Calculated properties

CsTaI6 in C2/c, neutral Ta vacancy, 32-atom cell
functional: hybrid DFT (HSE06)
calculated energy separation between the highest filled and lowest empty states: 0.000 eV

Sc4ZnS2 in Cmcm, orthorhombic, neutral missing scandium atom (v_Sc) (next to 2 S and 2 Zn), 28-atom simulation cell, with respect to the elemental phases
functional: DFT (r2SCAN)
E_form: 2.7 eV

CaYPd5Si2 in P4/mmm, tetragonal, lanthanum at the yttrium position (La_Y), site fraction 1/4
functional: rev-vdW-DF2
DOS near EF (about ±0.4 eV): 0.486 states/eV per atom

Pd3InSn in C2/m, (100) surface, 4.9 Å film
functional: DFT (r2SCAN)
γ_surf: 0.9 J/m2

Nb2CrFe3 in R-3m, rhombohedral
functional: mTASK
DOS near EF (about ±0.4 eV): 1.177 states/eV per atom

GeSbSe in C2/m, monoclinic, two-dimensional crystal, thickness of 2 layers
functional: HSE06+D3
EA: 4.1 eV

MnFeCoPt in P4mm
functional: optB88-vdW
DOS near EF (about ±0.4 eV): 1.226 states/eV per atom
spin polarisation in the vicinity of the Fermi level: 0.84 %
largest on-site spin moment: 2.799 Bohr magnetons

Pd14CuBi in Amm2, orthorhombic, neutral copper antisite on the palladium site (Cu_Pd) (site 2 of 7), 32-atom simulation cell, with respect to the elemental phases
functional: optB86b-vdW
remark: doubtful: it includes the strain energy of another functional's geometry
E_form: -0.3 eV

Cs2InBiI6 in Fm-3m, cubic
functional: DFT-PBEsol
volume per atom: 47 Å³/atom

Cs2PbF6 in P-3m1, trigonal
functional: HSEsol
calculated smallest direct gap: 5.885 eV

Mn3CoFe6Ni6 in I4mm, tetragonal
functional: MACE-MPA-0 (machine-learned potential)
bulk modulus K: 151 GPa

CoSeBr in Pmmn, orthorhombic, neutral missing cobalt atom (v_Co), periodic cell with 24 atoms
functional: hybrid DFT (HSE06)
total magnetization of the cell: 0.976 Bohr magnetons
largest on-site spin moment: 1.572 Bohr magnetons

Cs2NaCoF6 in R-3m, rhombohedral, calcium at the sodium position (Ca_Na), site fraction 1/4
functional: DFT-PBEsol
remark: doubtful: the cell isn't fully relaxed
total magnetization of the cell: 15 Bohr magnetons
largest on-site spin moment: 3.048 Bohr magnetons

Y8Ni4Al3Ga in I4/mmm
functional: SevenNet-l3i5 (machine-learned potential)
volume per atom: 21 Å³/atom

NbMoS2Se2 in Imm2, orthorhombic, nitrogen at the sulfur position (N_S) (next to 3 Nb), site fraction 1/8
functional: r2SCAN+D3(BJ)
DOS near EF (about ±0.4 eV): 0.271 states/eV per atom

Ti2ZnN MAX phase, palladium at the zinc position (Pd_Zn), site fraction 1/8
functional: hybrid DFT (HSE06)
ΔE_sub: -0.5 eV

Sr2MgIr4Sb3 in P-4m2, tetragonal, tin at the antimony position (Sn_Sb) (5-fold site), site fraction 1/12
functional: r2SCAN+SOC
remark: doubtful: it includes the strain energy of another functional's geometry
ΔE_sub: 0.2 eV

NbWSi2C4 in P3m1, trigonal
functional: PET-OMat-S (machine-learned potential)
formation energy: 0.1 eV atom⁻¹

K2Sn2S5 in C2/c, monoclinic, arsenic at the sulfur position (As_S) (site 1 of 3), site fraction 1/20
functional: hybrid DFT (HSE06)
calculated energy separation between the highest filled and lowest empty states: 1.503 eV
total magnetization of the cell: 1 Bohr magnetons
largest on-site spin moment: 0.525 Bohr magnetons

zircon-type YVO4, bismuth at the vanadium position (Bi_V), site fraction 1/6
functional: r2SCAN+rVV10
calculated max. energy gap near EF: 2.543 eV
calculated energy separation between the highest filled and lowest empty states: 2.543 eV
measured: undoped YVO4 (I41/amd): band gap 3.78 eV (optical absorption)

(110) Fe5Si surface in P4/mmm, tetragonal, t_film = 7.9 Å
functional: DFT-PBEsol
net spin moment: 1.7 μB per atom

(100) BaCuPS4 surface in I-4, tetragonal, t_film = 13.5 Å
functional: AM05
EA: 2.4 eV

benitoite-type BaSi4O9, selenium at the silicon position (Se_Si) (6-fold site), site fraction 1/8
functional: hybrid DFT (HSE06)
calculated max. energy gap near EF: 5.464 eV
calculated energy separation between the highest filled and lowest empty states: 5.464 eV

IrPtGe2Si2 in C2/m, monoclinic
functional: DFT-PBEsol
DOS near EF (about ±0.4 eV): 0.247 states/eV per atom

(010) KZrSe2F surface in P21/m, monoclinic, t_film = 5.7 Å
functional: DFT-PBEsol
γ_surf: 0.6 J/m2

zircon (ZrSiO4)
functional: M05-2X
calculated max. energy gap near EF: 10.12 eV
calculated energy separation between the highest filled and lowest empty states: 10.12 eV
measured: band gap 6.5 eV (body-centred tetragonal, approximate)

Al2PAs in P3m1, trigonal, silicon at the aluminum position (Si_Al) (site 5 of 8), site fraction 1/32
functional: hybrid DFT (HSE06)
remark: doubtful
calculated max. energy gap near EF: 1.193 eV
total magnetization of the cell: 0.500 Bohr magnetons
largest on-site spin moment: 0.018 Bohr magnetons

MgPtPdGe in F-43m, neutral Ge vacancy, 32-atom cell
functional: DFT (r2SCAN)
mean radial shift ⟨Δr⟩ of the defect's first neighbours (negative if inward): 0.128 Å
maximum change in position of a host atom: 0.143 Å

W6PCl17 in Imm2, orthorhombic, neutral missing chlorine atom (v_Cl) (site 2 of 8), 24-atom simulation cell, with respect to the elemental phases
functional: rVV10
remark: doubtful: the cell isn't fully relaxed
E_form: 3.2 eV

La6Sb2AsTe3 in P-1, triclinic, neutral missing tellurium atom (v_Te) (site 2 of 2), periodic cell with 36 atoms
functional: DFT (LDA)
DOS near EF (about ±0.4 eV): 0.466 states/eV per atom

Ti7As2S2 in Imm2, orthorhombic, neutral missing sulfur atom (v_S), periodic cell with 33 atoms
functional: DFT-PBEsol
DOS near EF (about ±0.4 eV): 0.773 states/eV per atom

Mg6IrZn in I4/mmm, tetragonal, tin at the zinc position (Sn_Zn), site fraction 1/9
functional: r2SCAN+rVV10+SOC
DOS near EF (about ±0.4 eV): 0.301 states/eV per atom